{"compound": "Ti6O", "space_group": "P-31m", "system": "+2% uniaxial strain along [11-20]", "method": "HISS", "computed band gap [eV]": 0.0}
{"compound": "monoclinic Al2Se3", "space_group": "Cc, no. 9", "system": "under biaxial strain of -2% in the (001) plane", "expt.": "unstrained Al2Se3 (α, monoclinic, Cc): band gap 3.1 eV", "method": "GGA-PBEsol", "computed band gap [eV]": 1.9}
{"compound": "trigonal BeSe3Zn2", "space_group": "P3m1, no. 156", "method": "optB86b-vdW", "computed band gap [eV]": 1.8}
{"compound": "AgBiCl6Cs2 double perovskite", "space_group": "Fm-3m, no. 225", "system": "under biaxial strain of -2.4% in the (001) plane", "expt.": "unstrained AgBiCl6Cs2 (cubic double perovskite, Fm-3m): band gap 2.77 eV (powder, optical absorption)", "method": "rev-vdW-DF2", "computed band gap [eV]": 1.6}
{"compound": "rhombohedral AlBGa4N6", "space_group": "R3, no. 146", "system": "+2% [0001] uniaxial strain, lateral dimensions fixed", "method": "HSE", "computed band gap [eV]": 3.8}
{"compound": "CoO2Pt delafossite", "system": "(10-10) biaxial strain, ε∥ = +3%, ε⊥ = 0", "expt.": "unstrained CoO2Pt (delafossite 3R, R-3m): band gap 0 eV (metallic, no gap)", "method": "HSE", "computed band gap [eV]": 0.0}
{"compound": "hexagonal AgF2H", "space_group": "P63/mmc, no. 194", "method": "LDA", "computed band gap [eV]": 1.3}
{"compound": "BaCaNb2O6", "space_group": "Fm-3m", "system": "at 7.5 GPa", "method": "r²SCAN", "computed band gap [eV]": 0.0}
{"compound": "orthorhombic Ag2PS3", "space_group": "Imm2, no. 44", "method": "HSE", "computed band gap [eV]": 0.0}
{"compound": "antifluorite Mg2Si", "system": "[111] axis strained uniaxially by +1%", "expt.": "unstrained Mg2Si (Fm-3m): band gap 0.8 eV (approximate value)", "method": "WC", "remark": "doubtful: the gap is so narrow that the bands may be crossed or inverted", "computed band gap [eV]": 0.1}
{"compound": "rhombohedral AlAu2La", "space_group": "R-3m, no. 166", "method": "rSCAN", "computed band gap [eV]": 0.0}
{"compound": "trigonal AgBiSSe", "space_group": "P3m1, no. 156", "method": "HSE", "computed band gap [eV]": 0.9}